PbNbCSn (P3m1) by rev-vdW-DF2 → density of electronic states g(E) within roughly 0.4 eV on either side of the Fermi level 0.529 states/eV per atom
ordered Sn₀.₅Ge₀.₅S (Pmn2₁) by LDA → atomic volume 21.0 Å³/atom
Sn₈AuNi (C222), -1.5% uniaxial strain parallel to [010] by PBEsol → density of electronic states g(E) within roughly 0.2 eV on either side of the Fermi level 0.380 states/eV per atom, uniaxial tensile stress (negative in compression) -1.392 GPa
BaTiO3 (Amm2), +2.4% biaxial strain in the (001) plane by MACE-MPA-0 (machine-learned potential) → atomic volume 14.0 Å³/atom; vs lab value: unstrained BaTiO3 (Amm2): volume = 12.85 Å³/atom (diffraction)
B₂NP (R3m) by PBE (remark: without LO-TO splitting) → maximum zone-center phonon frequency (no LO-TO splitting) 971 cm^-1
Pt2Ge (P63/mmc), at 4.5 GPa by PBEsol → atomic volume 14.9 Å³/atom
CuAl (P6̄m2), +1% uniaxial strain parallel to [11̄00] by EAM (force field) → atomic volume 12.9 Å³/atom; vs lab value: unstrained CuAl (C2/m): volume = 14.03 Å³/atom (diffraction)
TiSiO4 (F-43m), started as F-43m by AM05 → calculated lowest direct bandgap 4.375 eV
MoW₂Si₆ (C222), +1% (001) biaxial strain by PET-OMAD-S+D3(BJ) (machine-learned potential) → softest optical mode frequency at q = 0 (negative if unstable) 149.9 cm^-1
AgCuNi₂ (F4̄3m), in the unit cell of Ni₂CuSn by LDA → density of electronic states g(E) within roughly 0.2 eV on either side of the Fermi level 1.391 states/eV per atom, mean carrier speed at the Fermi energy 1.543 10⁵ m/s, spin polarisation near the Fermi level -40.48 %, maximum site-projected spin moment 0.207 μB
rock salt scandium nitride, +3% (001) biaxial strain by PBE → atomic volume 12.0 Å³/atom; vs lab value: unstrained ScN (Fm-3m): volume = 10.94 Å³/atom (diffraction)
PtZrCo₆Ge₅ (P6̄m2) by PET-OMat-S (machine-learned potential) (remark: without LO-TO splitting) → maximum zone-center phonon frequency (no LO-TO splitting) 346 cm^-1